Simulation summary

rutile MgF$_{2}$ | SCAN | unit-cell parameter a 4.597 Å | c-axis lattice parameter 3.026 Å [measured: a = 4.621, c = 3.05 Å (sellaite, rutile type, 291 K, X-ray diffraction)]
Re$_{2}$C (P6$_{3}$/mmc, #194) | MS2 | unit-cell parameter a 2.832 Å | c-axis lattice parameter 9.818 Å [measured: a = 2.842, c = 9.858 Å (powder XRD)]
paratellurite (TeO$_{2}$) | r2SCAN+D3 | unit-cell parameter a 4.802 Å | c-axis lattice parameter 7.639 Å [measured: a = 4.81, c = 7.613 Å (paratellurite, tetragonal)]
AuCu3-type YbIn$_{3}$ | revPBE | unit-cell parameter a 4.723 Å [measured: a = 4.616 Å (diffraction)]
GdPd (Cmcm, #63) | revPBE+D3 | unit-cell parameter a 3.655 Å | b 10.516 Å | c-axis lattice parameter 4.522 Å [measured: a = 3.736, b = 10.55, c = 4.548 Å (diffraction, on the paper's own axes)]
rock-salt SnTe | OFR2 | unit-cell parameter a 6.292 Å [measured: a = 6.313 Å (300 K)]
elpasolite Cs$_{2}$AgBiCl$_{6}$ | DFT (LDA) | unit-cell parameter a 10.487 Å [measured: a = 10.751 Å (single crystal, 293 K, single-crystal X-ray diffraction)]
Cs$_{2}$HgSn$_{3}$Se$_{8}$ (P2$_{1}$2$_{1}$2$_{1}$, #19) | RPBE (remark: it relaxed far from the starting structure) | unit-cell parameter a 8.398 Å | b 15.069 Å | c-axis lattice parameter 19.535 Å [measured: a = 7.92, b = 12.666, c = 18.538 Å (293 K, diffraction, on the paper's own axes)]
alpha-P4S3 (Pnma) | r2SCAN-L | unit-cell parameter a 10.660 Å | b 9.767 Å | c-axis lattice parameter 14.181 Å [measured: a = 10.456, b = 9.548, c = 13.625 Å (diffraction, on the paper's own axes)]
calcite-type GaBO$_{3}$ | LAK | unit-cell parameter a 4.603 Å | c-axis lattice parameter 14.369 Å [measured: a = 4.566, c = 14.176 Å (single crystal, 100 K, single-crystal X-ray diffraction)]
YAu$_{3}$ (Pmmn, #59) | DFT (r2SCAN) | unit-cell parameter a 5.021 Å | b 6.200 Å | c-axis lattice parameter 5.103 Å
hausmannite (Mn$_{3}$O$_{4}$) | vdW-DF-cx | unit-cell parameter a 5.711 Å | c-axis lattice parameter 9.347 Å [measured: a = 5.76, c = 9.41 Å (hausmannite)]
AlBr$_{3}$ (P2$_{1}$/c, #14) | B3LYP (remark: it relaxed far from the starting structure) | unit-cell parameter a 10.262 Å | b 11.713 Å | c-axis lattice parameter 15.910 Å | crystallographic angle β 93.41 deg
Pd2HfIn (Fm-3m) | DFT (PBE) | unit-cell parameter a 6.600 Å [measured: a = 6.53 Å (polycrystal, powder XRD)]
β-K$_{3}$AlF$_{6}$ (I4/m, #87) | HSEsol | unit-cell parameter a 13.212 Å | c-axis lattice parameter 8.529 Å
YbVO4 (I41/amd) | vdW-DF2 | unit-cell parameter a 7.217 Å | c-axis lattice parameter 6.412 Å [measured: a = 7.02, c = 6.23 Å (ZrSiO4 type)]